Simulation summary

Task: estimate the r2SCAN+rVV10 result for wurtzite InP [P63mc].
Answer: first-order pressure coefficient of the electronic gap 83.1 meV/GPa, theoretical ∂Eg/∂(ln V) -5.86 eV, theoretical dE_g^dir/d ln V -5.86 eV and bulk modulus 70.4 GPa
Experiment gives InP (F-43m) a pressure slope of the gap of 86.3 meV/GPa (single crystal, 1.2e+18 carriers per cm³, 298 K, direct gap, n-type, linear coefficient of quadratic fit, photoluminescence) and a bulk modulus of 72.5 GPa.

Task: estimate the r²SCAN result for MnNiAl₂ [P4/mmm].
Answer: optical reflectivity R at 450 nm 49 %, optical reflectivity R at 550 nm 45 %, optical reflectivity R at 633 nm 41 % and optical reflectivity R at 650 nm 41 %

Q: What does r²SCAN give for stishovite (silica)?
A: The second-order elastic constant C11 is 452 GPa, the second-order elastic constant C12 is 203 GPa, the second-order elastic constant C13 is 196 GPa, the second-order elastic constant C33 is 767 GPa, the second-order elastic constant C44 is 257 GPa and the second-order elastic constant C66 is 322 GPa.
When it is measured, the C11 is 455 GPa (single crystal, Brillouin scattering), the C12 is 211 GPa (stishovite (rutile structure), 298 K), the C13 is 203 GPa (stishovite (rutile structure), 298 K), the C33 is 776 GPa (stishovite (rutile structure), 298 K), the C44 is 252 GPa (stishovite (rutile structure), 298 K) and the C66 is 302 GPa (stishovite (rutile structure), 298 K).

Task: estimate the r2SCAN+rVV10 result for C₁₇H₁₇N₃ [P1̄].
Answer: valence-band separation Ev1 − Ev2 0.28 eV